Calculated properties

In4Al2NSb3As2 in Pm by DFT-r2SCAN -> formation energy per atom -0.18 eV/atom
ordered Cd0.4Hg0.6Te in R3m, -3% equibiaxial strain in (0001) by Stillinger-Weber (force field) -> strain energy 14.52 meV per atom, ⟨σ∥⟩ (tension positive) -2.355 GPa
Ga3BN4 in P-43m by WC (remark: doubtful: it includes the strain energy of another functional's geometry) -> mixing energy relative to BN and GaN in the F-43m structure 194.2 meV per atom
ScPdGa in P-6m2 by BEEF-vdW -> D(E) averaged from about 0.2 eV below to about 0.2 eV above EF 0.617 states/eV per atom, average Fermi velocity 4.233 10⁵ m/s, intraband plasma frequency ωp (isotropic average) 4.322 eV, basal-plane Drude plasma energy ħω_p 3.912 eV, free-carrier plasma energy in the c direction 5.042 eV, ⟨ρλ⟩ (orientational average) 13.23 10⁻¹⁶ Ω m²
ordered La3AsSe1.5S0.5 in C2 by BLYP -> D(E) averaged from about 0.4 eV below to about 0.4 eV above EF 0.528 states/eV per atom
ordered CdI1.5Cl1.5 in C2, +2% equibiaxial strain in (001) by DFT-PBEsol -> strain energy 0.660 meV per atom, ⟨σ∥⟩ (tension positive) 0.126 GPa
Ru3PdAl4 in Pmmm by DFT-HSE06 -> theoretical band gap 0.00 eV
pyrochlore-type scandium pyrosilicate, 8 GPa by DFT-r2SCAN (remark: without LO-TO splitting) -> ω_max(Γ) 913 cm⁻¹
tantalum monophosphide in I41md, -1.6% equibiaxial strain in (001) by DFT-PBEsol -> V/N 15.3 Å³ per atom
Ag4Pd4Ge in I4/mmm by PET-OMat-S (machine-learned potential) -> formation energy per atom -0.11 eV/atom
HfCoNiSi2 in I-4m2 by PBEsol+DMFT -> theoretical band gap 0.00 eV
CdMgZnS3 in Cc by DFT (LDA) (remark: doubtful: it includes the strain energy of another functional's geometry) -> formation energy per atom -1.01 eV/atom
TiOs2Ge in Fm-3m by DFT-HSE06 (remark: doubtful) -> theoretical lowest direct band-gap energy E_dir 0.743 eV
LaIrPt in P-6m2, at the lattice parameters of LaIrNi by DFT-r2SCAN -> product of resistivity and electron mean free path in the ab plane 39.17 10⁻¹⁶ Ω m², c-axis resistivity–mean free path product 63.24 10⁻¹⁶ Ω m²
monoclinic zirconium(IV) oxide by HSE12 -> theoretical band gap 5.71 eV; vs expt.: band gap = 5.5 eV
FrPtF6 in R-3m by DFT-r2SCAN (remark: without LO-TO splitting) -> ω_max(Γ) 629 cm⁻¹
In2AlAsSb2 in P3m1, +2% biaxial strain in the (0001) plane, other dimensions held by DFT-r2SCAN -> ⟨dNN⟩ 2.696 Å, min. In–1NN distance 2.668 Å, maximum first-shell In–neighbour separation r_max 2.860 Å
ordered Cd0.5Hg0.25Zn0.25S in R3m by Stillinger-Weber (force field) -> bulk modulus 73 GPa
ordered In0.2Al0.8As0.8Sb0.2 in I-4m2 by MS-PBEl -> formation energy per atom -0.40 eV/atom
K2CuCl in Cmcm by DFT-PBEsol -> D(E) averaged from about 0.2 eV below to about 0.2 eV above EF 0.223 states/eV per atom, Voigt–Reuss–Hill shear modulus 8.06 GPa, Young's modulus (Voigt–Reuss–Hill average) 20.25 GPa, isotropic Poisson ratio (VRH) 0.256, aggregate compressional wave velocity VP 3.245 km/s, transverse sound velocity vt of the polycrystalline aggregate 1.858 km/s
stannite Ag2CdGeSe4 by B3PW91 -> theoretical lowest direct band-gap energy E_dir 1.119 eV
FeSi4 in Fmmm by LDA+SOC -> D(E) averaged from about 0.4 eV below to about 0.4 eV above EF 0.363 states/eV per atom
Mg2CdO3 in Cmcm by DFT-HSE06 -> theoretical lowest direct band-gap energy E_dir 4.062 eV
Sc2Pt4ZnCd in Cmmm by DFT-PBEsol (remark: doubtful: it relaxed to a cell whose proportions differ from the given one's by over 8%) -> bulk modulus 173 GPa